Benchmark for CsGeCl3 (R3m)

Highest zone-center phonon (calculated without LO-TO splitting): expt.: 237 cm⁻¹ (powder, unpolarised Raman) | calculated: DFT-PBEsol 168.8 cm⁻¹